Computed values

With HSE06 hybrid DFT, we obtain for Cs₂MoF₅ (P4/mmm) (under biaxial strain of -0.75% in the (001) plane) (remark: not the ground state) a lowest ω_opt(Γ) (< 0 if imaginary) of 40.34 1/cm.
Calculations on TlCdInI3Br3 (P1) with GGA-PBEsol yield a CBM effective mass of 0.69 m_e.
With MACE-MPA-0 (machine-learned potential), we obtain for Al₆Si₅ (R-3c) (under biaxial strain of -0.8% in the (0001) plane) (remark: without LO-TO splitting) a top zone-centre optical mode of 377 1/cm.
With HSE06 hybrid DFT, we obtain for CsRbHOCl (P1) a ΔE_f of -1.60 eV atom⁻¹.
Calculations on 2H-WSe2 (P63/mmc) (+1.5% shear strain between [11-20] and [0001]) with HSE06+D3(BJ) yield a calculated smallest direct gap of 1.944 eV. Experimentally, unstrained WSe2 (P63/mmc) has a smallest direct gap of 1.62 eV (300 K, piezoreflectance).
Calculations on Fe₅Ni₃ (R32) with PET-OMat-S (machine-learned potential) yield a G_VRH of 41.68 GPa, a Young's modulus (Voigt–Reuss–Hill average) of 115.9 GPa, an elastic stiffness coefficient c11 of 227.9 GPa, an elastic stiffness coefficient c12 of 130.0 GPa, an elastic stiffness coefficient c13 of 164.9 GPa and an elastic stiffness coefficient c33 of 205.2 GPa.
Calculations on In₂O₃ (R3m) with TM yield a volume of 13.6 Å^3/atom. When In2O3 (R-3c) is measured, the volume is 12.61 Å³/atom (diffraction).
Calculations on ScIn3O4Cl2Br2 (Fmm2) with rVV10 (remark: doubtful) yield a hole conductivity effective mass (directional harmonic mean) of 1.689 m_e.